GeSi2N4 in Pm, +0.8% biaxial strain in the (001) plane
functional: PBE
largest Si–ligand distance in the first coordination shell: 1.794 Å
strain perpendicular to the (001) plane: -0.603 %

Au$_2$BiSn in P-6m2
functional: LDA
ΔH$_f$: -0.1 eV per atom

GeSi4 in Cm, -0.5% biaxial strain in the (100) plane
functional: GFN1-xTB (tight binding)
volume: 22 Å3/atom

FeSi-type RuSi in P213, -1.5% uniaxial strain along [111]
functional: PBE
unit cell dimension a: 4.722 Å
calculated density: 8.151 g/cc
nearest-neighbor distance averaged over all atoms: 2.389 Å
shortest bond length from Ru to its first coordination sphere: 2.369 Å
largest Ru–ligand distance in the first coordination shell: 2.905 Å
mean strain normal to the load axis: 0.352 %
expt.: unstrained RuSi (FeSi type, P213): a = 4.703 Å; unstrained RuSi (cubic, T^4, P213): density = 8.3 g/cm³

alpha-tin
functional: PBE
empirical Vickers hardness estimate: 3.004 GPa
aggregate compressional wave velocity V$_P$: 3.422 km s⁻¹
speed of sound (shear waves, polycrystal): 1.928 km s⁻¹
Debye temperature from elastic constants: 191.9 K
expt.: Debye temperature = 210 K (gray); Sn (body-centred tetragonal, I41/amd): Vickers hardness = 5.2 kgf/mm²; Sn (phase not stated): longitudinal speed of sound = 3.32 km/s (plate (bulk) velocity); Sn (β-Sn (white), I41/amd): transverse speed of sound = 1650 m/s (293 K)

1T-HfSe2 in P-3m1
functional: PBE+D3(BJ)
remark: without LO-TO splitting
maximum zone-center phonon frequency (no LO-TO splitting): 219 cm⁻¹

Na$_4$MnTe$_2$Cl$_2$ in I4/mmm
functional: PBE
remark: not the ground state
calculated energy gap: 0.0 eV

SrLiSn in P6$_3$/mmc, +1.5% (0001) biaxial strain, out-of-plane dimension fixed
functional: PBEsol
total energy per atom referenced to zero strain: 3.037 meV atom⁻¹
average in-plane stress (σ$_{xx}$ + σ$_{yy}$)/2 (tensile > 0): 1.305 GPa

Te$_2$MoO$_9$ in Cmmm
functional: MS2
remark: doubtful: it includes the strain energy of another functional's geometry
ΔH$_f$: -1.3 eV per atom

HfZrTi$_2$O$_8$ in Pm, +1.5% strain along the [010] axis, no transverse cell relaxation
functional: PBEsol
nearest-neighbor distance averaged over all atoms: 1.900 Å
shortest bond length from Ti to its first coordination sphere: 1.795 Å
largest Ti–ligand distance in the first coordination shell: 1.998 Å

NaNbO3 in R3m, +2.4% biaxial strain in the (11-20) plane
functional: HSE06@PBE
calculated direct gap E$_g$,dir: 5.150 eV
expt.: unstrained NaNbO3 (Pbcm): smallest direct gap = 4.45 eV (295 K, spectroscopic ellipsometry)

Tl$_2$Ga$_2$SeTe$_3$ in Fmm2
functional: HSE06
calculated direct gap E$_g$,dir: 0.710 eV

Ba2 O6 Ru1 Sn1 in #12
functional: PBE
ΔH$_f$: -1.9 eV per atom

Ag$_4$CrO$_4$ in Cmcm
functional: PBE+U
volume: 15 Å3/atom

1T-vanadium ditelluride in P-3m1, +3% strain along the [0001] axis, no transverse cell relaxation
functional: LDA (VWN)
net magnetization: 0.0 μB per atom

MgLuIn$_3$Al$_3$ in P-4m2
functional: PBE
remark: doubtful: it includes the strain energy of another functional's geometry
ΔH$_f$: -0.1 eV per atom